Calculated properties

formula; space group; case; measured; functional; remark; result
InBAsSb; Pmm2; -; -; PBE+D4; -; ΔHf 0.32 eV atom⁻¹
GeO6SnZn2; R3; +2.4% (0001) biaxial strain, out-of-plane dimension fixed; -; DFT (LDA); doubtful; strain energy Es 17.46 meV atom⁻¹
rock-salt CaSe; Fm-3m; +1.2% uniaxial strain along [111]; unstrained CaSe (NaCl type, Fm-3m): band gap = 3.85 eV (single crystal, 2 K, indirect, X conduction band to Gamma valence band); GW (G₀W₀@PBE); -; calculated Eg 3.58 eV
Ti3SSe5; P3m1; -; -; DFT (PBE); -; density of states N(E) averaged over approximately EF ± 0.2 eV 0.286 states/eV per atom
O8P2Te; Pnnm; starting from orthorhombic Pnnm; -; PBE+D3(BJ); -; ΔHf -1.55 eV atom⁻¹
AlGaIn2O6; R3; -; -; SevenNet-0 (machine-learned potential); without LO-TO splitting; highest Γ-point phonon frequency 622 cm⁻¹
cubic CsLiMoO4; -; -; -; AM05; -; "Hill-averaged Poisson ratio 0.387; polycrystalline P-wave velocity 3.796 km/s; aggregate shear-wave velocity VS 1.630 km/s; elastic-constant Debye temperature TD 197.4 K"
Cs2AgFe3F12; C2/m; -; -; PBE+U; -; volume 17.5 Å³/atom
wurtzite MgTe; P63mc; +1% biaxial strain in the (0001) plane, other dimensions held; -; DFT (r2SCAN); -; conduction-band effective mass 0.19 m₀
AgAlCo; P3m1; -; -; PET-OMat-S (machine-learned potential); -; ΔHf 0.06 eV atom⁻¹
HfO8TiZr2; C222; biaxial ε∥ = -2%, (001) plane; -; DFT (PBEsol); -; conduction-band effective mass 0.78 m₀
Al3C4Hf2; P6_3/mmc; same cell size and shape as Ti2Al3C4; -; DFT (PBE); -; density of states N(E) averaged over approximately EF ± 0.4 eV 0.092 states/eV per atom
body-centered cubic Mg; -; -; Mg (P63/mmc): density = 1.74 g/cm³ (cast); DFT (PBEsol); -; "theoretical density 1.799 g/cm³; average nearest-neighbor distance 3.077 Å; lattice constant a 3.553 Å; shortest distance between magnesium and a neighbouring atom 3.077 Å"
AlGaO3; R3c; -; AlGaO3 (alloy, R-3c): band gap = 6.45 eV (film, XPS energy-loss onset); PBE+D3; -; calculated direct band gap 3.996 eV
CuIn2Sn2; C2/c; -; -; MACE-MPA-0 (machine-learned potential); -; volume 24.1 Å³/atom
Ge4Ir3La2Mn3; P2/m; biaxial ε∥ = -0.75%, (001) plane; -; DFT (r2SCAN); -; "density of states N(E) averaged over approximately EF ± 0.4 eV 0.518 states/eV per atom; spin polarization near EF -19.17 %; max. atomic spin moment ms 3.064 μ_B"
ThAu; Cmcm; -; -; MACE-MPA-0 (machine-learned potential); -; lowest ω_opt(Γ) (< 0 if imaginary) 47.96 cm⁻¹
NbO4Y; P2_1; -; -; DFT (PBE); -; ΔHf -3.11 eV atom⁻¹
NiPdSn2; Pmc2_1; under uniaxial strain of -1.5% in the [010] direction; -; DFT (PBEsol); -; "longest Sn–X distance (X = first-shell neighbor) 2.872 Å; mean strain normal to the load axis 0.539 %"
chalcopyrite As2SiZn; -; biaxial ε∥ = -3%, (100) plane; -; DFT (PBEsol); without LO-TO splitting; highest Γ-point phonon frequency 409 cm⁻¹
ordered SnS0.5Se1.5; P-3m1; P-3m1 atomic arrangement with 12% mixed pairs; -; PBE+D3; -; calculated Eg 0.44 eV
Na2NbO6Ta; R-3; -; -; DFT (PBE); doubtful; conduction-band effective mass 0.48 m₀
Hf2O6SbTl; Amm2; -; -; DFT (PBEsol); -; "theoretical density 9.273 g/cm³; average nearest-neighbor distance 2.093 Å; lattice constant a 8.182 Å; lattice constant b 5.755 Å; lattice constant c 5.926 Å; ⟨d⟩ from the Hf site to its 4 NNs 2.038 Å"
Cd4Hg4S7Se; Pm; biaxial ε∥ = -0.5%, (001) plane; -; DFT (PBEsol); -; "longest Hg–X distance (X = first-shell neighbor) 2.640 Å; lattice strain perpendicular to the (001) planes 0.584 %"
PtS6Se2Sn3; Cm; -; -; PET-MAD-S 1.6+D3(BJ) (machine-learned potential); -; "isotropic shear modulus μ (Hill approximation) 24.48 GPa; E_VRH 61.42 GPa; Hill-averaged Poisson ratio 0.254"
C5Ge; P3m1; -; -; GFN1-xTB (tight binding); -; volume 7.6 Å³/atom
Au3Ag2In2Sn3; Pm; -; -; DFT (r2SCAN); -; calculated Eg 0.00 eV
Zn4S3Te; Cm; -; -; DFT (PBE); -; volume 22.4 Å³/atom
BiNi2O6Sc; C2; -; -; PBE+U; -; ΔHf -1.84 eV atom⁻¹
NbO8ScTaY; P2; under uniaxial strain of -3.6% in the [001] direction; -; LAK; -; conduction-band effective mass 2.19 m₀
ordered Sn1.5Si0.5C; P3m1; same cell size and shape as Ge3SiC2; -; DFT (LDA); -; density of states N(E) averaged over approximately EF ± 0.2 eV 0.317 states/eV per atom
SiGe; P-3m1; +0.8% biaxial strain in the (11-20) plane; -; DFT (PBE); -; lowest ω_opt(Γ) (< 0 if imaginary) 76.94 cm⁻¹